DFT results

DFT (LDA) gives In6PAs5 (Cm, #8) (-4.5% biaxial strain in the (100) plane) a computed band gap of 0.0 eV.
DFT-PBE gives TaZrN2 (P-6, #174) a computed band gap of 0.0 eV.
GW (G0W0@PBE) predicts that scheelite-type NaO4I (I41/a) has a computed band gap of 4.2 eV.
DFT-r2SCAN predicts that FeSi-type RuSi has a computed band gap of 0.3 eV. When it is measured, the band gap is 0.31 eV (activated resistivity).
rev-vdW-DF2 predicts that HfZr3S8 (Pmmm, #47) has a computed band gap of 0.0 eV.
DFT-HSE06 predicts that InAlN2 (P3m1, #156) has a computed band gap of 1.9 eV. As measured, Al0.5In0.5N (alloy, wurtzite, P63mc) has an optical gap of 2.56 eV (film, sputtered on sapphire, degenerate n-type 10^20-10^21 cm-3, Burstein-Moss shifted).
HSE06@PBE predicts that Sn2GeSiO8 (C2, #5) (+3% uniaxial strain along [100]) has a computed band gap of 4.5 eV.
HSE06@PBE gives Pb2HfZrO6 (P4mm, #99) (+2% biaxial strain in the (100) plane) a computed band gap of 3.3 eV.